Li₂BeO₂ in No. 72
functional: HSE
calculated band-gap energy: 7.5 eV

NaSn₂As₂ in No. 166
functional: r2SCAN+rVV10
average volume per atom: 25 A^3/atom
experiment: volume 25.55 Å³/atom (diffraction)

ordered Sr₀.₅Ca₁.₅PI in No. 166
functional: HSE
calculated band-gap energy: 2.4 eV

CuZn36Se36 in P3m1
functional: r²SCAN
average volume per atom: 23 A^3/atom